Computed values

According to MACE-MPA-0 (machine-learned potential), hexagonal indium aluminum oxide (InAlO₃) (space group No. 194) (remark: without LO-TO splitting) has a maximum zone-center phonon frequency (no LO-TO splitting) of 726 cm⁻¹. According to DFT-PBE, rhombohedral Cl1 H1 Na2 (space group No. 166) (+0.5% biaxial strain in the (10-10) plane) (remark: without LO-TO splitting) has a maximum zone-center phonon frequency (no LO-TO splitting) of 647 cm⁻¹. In experiments on ZrGeO4 (I41/a), the highest zone-centre phonon is 802 cm⁻¹ (powder, Raman spectroscopy). According to SevenNet-l3i5 (machine-learned potential), orthorhombic zirconium orthogermanate (space group No. 65) (remark: without LO-TO splitting) has a maximum zone-center phonon frequency (no LO-TO splitting) of 740 cm⁻¹. At the DFT-PBE level, AlB2-type vanadium diboride (space group No. 191) (-2% biaxial strain in the (0001) plane) (remark: without LO-TO splitting) shows a maximum zone-center phonon frequency (no LO-TO splitting) of 993 cm⁻¹. At the DFT-PBEsol level, trigonal gallium aluminum arsenide (Ga₂AlAs₃) (space group No. 156) (remark: without LO-TO splitting) shows a maximum zone-center phonon frequency (no LO-TO splitting) of 363 cm⁻¹. When BP (zinc blende, F-43m) is measured, the highest zone-centre phonon is 794 cm⁻¹ (300 K, Raman scattering). At the DFT (LDA) level, hexagonal boron monophosphide (space group No. 194) (remark: without LO-TO splitting) shows a maximum zone-center phonon frequency (no LO-TO splitting) of 991 cm⁻¹. According to r2SCAN+D3(BJ)-ATM, tetragonal indium gallium aluminum nitride (InGa₃Al₂N₆) (space group No. 115) (-2.25% biaxial strain in the (110) plane) (remark: without LO-TO splitting) has a maximum zone-center phonon frequency (no LO-TO splitting) of 807 cm⁻¹. According to PET-OMAD-S (machine-learned potential), Hf3ZrTiN5 (space group Imm2) (remark: without LO-TO splitting) has a maximum zone-center phonon frequency (no LO-TO splitting) of 582 cm⁻¹. Experiment gives InP (F-43m) a highest zone-centre phonon of 304 cm⁻¹ (at room temperature, by Raman scattering, on a single crystal). At the PET-OMat-S (machine-learned potential) level, indium monophosphide (-1.5% uniaxial strain along [110]) (remark: without LO-TO splitting) shows a maximum zone-center phonon frequency (no LO-TO splitting) of 288 cm⁻¹. At the SevenNet-0+D3(BJ) (machine-learned potential) level, orthorhombic Cd1 Se2 Sn1 Te2 Zn2 (space group No. 35) (remark: doubtful: it relaxed to a cell whose proportions differ from the given one's by over 8%; without LO-TO splitting) shows a maximum zone-center phonon frequency (no LO-TO splitting) of 187 cm⁻¹. At the DFT-r2SCAN level, tetragonal rubidium nitride (RbN₂) (space group No. 139) (on the lattice of CsN2) (remark: without LO-TO splitting) shows a maximum zone-center phonon frequency (no LO-TO splitting) of 1974 cm⁻¹. According to DFT-PBE, rhombohedral tin carbide (SnC₇) (space group No. 146) (remark: without LO-TO splitting) has a maximum zone-center phonon frequency (no LO-TO splitting) of 1034 cm⁻¹. When unstrained SiS2 (bulk chain structure of edge-sharing tetrahedra, Ibam) is measured, the highest zone-centre phonon is 630 cm⁻¹ (Raman). According to PET-OMAD-S (machine-learned potential), tetragonal SiS2 (space group I-42d) (-0.8% biaxial strain in the (001) plane) (remark: without LO-TO splitting) has a maximum zone-center phonon frequency (no LO-TO splitting) of 538 cm⁻¹. In experiments on CdGeAs2 (I-42d), the highest zone-centre phonon is 274 cm⁻¹ (at room temperature, by Raman scattering, on a slice of an ingot). According to MACE-MPA-0 (machine-learned potential), chalcopyrite cadmium germanium diarsenide (-0.75% biaxial strain in the (001) plane) (remark: without LO-TO splitting) has a maximum zone-center phonon frequency (no LO-TO splitting) of 233 cm⁻¹. At the DFT-PBEsol level, trigonal gallium aluminum arsenide (GaAlAs₂) (space group No. 156) (on the lattice of GaAlP2) (remark: without LO-TO splitting) shows a maximum zone-center phonon frequency (no LO-TO splitting) of 426 cm⁻¹. Experimentally, unstrained Si (Fd-3m) has a highest zone-centre phonon of 520 cm⁻¹ (Raman scattering). At the DFT-r2SCAN level, R8 elemental silicon (-1% uniaxial strain along [0001]) (remark: without LO-TO splitting) shows a maximum zone-center phonon frequency (no LO-TO splitting) of 482 cm⁻¹. At the DFT-PBEsol level, α-trilithium nitride (+1% biaxial strain in the (0001) plane) (remark: without LO-TO splitting) shows a maximum zone-center phonon frequency (no LO-TO splitting) of 686 cm⁻¹. At the PET-OMat-S (machine-learned potential) level, rhombohedral zirconium aluminum carbide (Zr₅Al₂C₃) (space group No. 166) (remark: without LO-TO splitting) shows a maximum zone-center phonon frequency (no LO-TO splitting) of 590 cm⁻¹. At the rigid-ion Morse (force field) level, cubic Mg4 O8 Si1 Sn1 (space group No. 216) (remark: without LO-TO splitting) shows a maximum zone-center phonon frequency (no LO-TO splitting) of 894 cm⁻¹. According to DFT-PBEsol, tetragonal silver lead arsenide (AgPbAs) (space group No. 131) (remark: without LO-TO splitting) has a maximum zone-center phonon frequency (no LO-TO splitting) of 281 cm⁻¹. According to PET-OMat-S+D3(BJ) (machine-learned potential), tetragonal potassium copper hydride (KCuH₃) (space group No. 140) (-2.4% uniaxial strain along [110]) (remark: doubtful: the cells may differ in a second way, such as a distortion that only some of them made, so their differences needn't come from the stated change; without LO-TO splitting) has a maximum zone-center phonon frequency (no LO-TO splitting) of 1533 cm⁻¹. At the PET-OMat-S (machine-learned potential) level, tetragonal thallium lithium bismuth chloride (Tl₂LiBiCl₆) (space group No. 123) (on the lattice of Cs2LiBiCl6) (remark: without LO-TO splitting) shows a maximum zone-center phonon frequency (no LO-TO splitting) of 229 cm⁻¹. At the PBE+D3(BJ) level, α-anhydrous magnesium chloride (remark: without LO-TO splitting) shows a maximum zone-center phonon frequency (no LO-TO splitting) of 348 cm⁻¹. According to MACE-MPA-0 (machine-learned potential), Ba2SrPb3O9 (space group Pm) (remark: without LO-TO splitting) has a maximum zone-center phonon frequency (no LO-TO splitting) of 575 cm⁻¹. According to DFT-PBEsol, trigonal Na6 O1 S5 (space group No. 157) (-0.5% biaxial strain in the (0001) plane) (remark: without LO-TO splitting) has a maximum zone-center phonon frequency (no LO-TO splitting) of 677 cm⁻¹. At the MACE-MPA-0 (machine-learned potential) level, monoclinic gold silver indium antimonide (AuAg₉InSb) (space group No. 6) (remark: without LO-TO splitting) shows a maximum zone-center phonon frequency (no LO-TO splitting) of 132 cm⁻¹. According to MACE-MPA-0+D3(BJ) (machine-learned potential), rhombohedral Al2 Se1 Te1 (space group No. 160) (remark: without LO-TO splitting) has a maximum zone-center phonon frequency (no LO-TO splitting) of 403 cm⁻¹. At the PET-OMAD-S (machine-learned potential) level, tetragonal Br3 Cl3 Cs2 Pb2 (space group No. 115) (remark: without LO-TO splitting) shows a maximum zone-center phonon frequency (no LO-TO splitting) of 214 cm⁻¹. At the PET-OMat-S (machine-learned potential) level, monoclinic C2 Ge1 Sn3 (space group No. 8) (remark: without LO-TO splitting) shows a maximum zone-center phonon frequency (no LO-TO splitting) of 540 cm⁻¹. According to MACE-MPA-0 (machine-learned potential), monoclinic Pt-Co-Pd compound PtCo₂Pd₅ (space group No. 6) (remark: without LO-TO splitting) has a maximum zone-center phonon frequency (no LO-TO splitting) of 224 cm⁻¹. According to SevenNet-l3i5+D3(BJ) (machine-learned potential), orthorhombic magnesium cadmium fluoride (Mg₃CdF₈) (space group No. 47) (remark: without LO-TO splitting) has a maximum zone-center phonon frequency (no LO-TO splitting) of 557 cm⁻¹. According to r2SCAN+D3(BJ), rhombohedral Mo1 S1 Te1 (space group No. 160) (+2% uniaxial strain along [1-100], other dimensions held) (remark: without LO-TO splitting) has a maximum zone-center phonon frequency (no LO-TO splitting) of 414 cm⁻¹.